Computed values

PET-OMat-S (machine-learned potential) run on hexagonal nickel monoantimonide, at 15 GPa finished: volume = 15.8 Å³/atom; vs measured: NiSb (P63/mmc) at ambient pressure: volume = 17.22 Å³/atom (diffraction)
PET-OMat-S (machine-learned potential) run on L10 AuCu finished: lowest optical phonon at the zone centre (negative if imaginary) = 147.1 cm⁻¹
DFT (r2SCAN) run on CaPd₂As₂ (space group #139) finished: volume = 19.0 Å³/atom
rev-vdW-DF2 run on TaNbAg₂ (space group #123), at the lattice parameters of TaNbRu₂ finished: density of states within about 0.2 eV of the Fermi level = 1.076 states/eV per atom, mean Fermi velocity = 2.994 10⁵ m/s
mBJ run on galena (PbS) (space group Fm-3m) finished: theoretical smallest direct gap = 1.185 eV; vs measured: smallest direct gap = 0.41 eV (rocksalt, 300 K)
DFT (r2SCAN) run on zirconium(II) fluoride (space group #139) finished: resistivity times mean free path, ρλ (in the basal plane) = 28.21 10⁻¹⁶ Ω m², resistivity times mean free path, ρλ (along c) = 6.024 10⁻¹⁶ Ω m²
PET-OMat-S (machine-learned potential) run on half-Heusler ZrNiGe finished: formation energy = -0.77 eV/atom
DFT (PBEsol) run on magnesium carbodiimide (space group #166) finished: volume = 10.8 Å³/atom
PET-OMAD-S (machine-learned potential) run on BeZn₂Cu₃ (space group #164) finished: bulk modulus = 131 GPa
DFT (PBEsol) run on IrPt (space group #123) finished: density = 22.16 g/cm³, mean distance to the nearest neighbour = 2.734 Å, mean distance from Pt to its 12 nearest neighbours = 2.738 Å, mean distance from Ir to its 12 nearest neighbours = 2.738 Å
DFT (r2SCAN) run on Ru3Cu (space group P-6m2) finished: volume = 13.2 Å³/atom
DFT (PBEsol) run on MgZn₃Te₄ (space group #121) finished: volume = 29.3 Å³/atom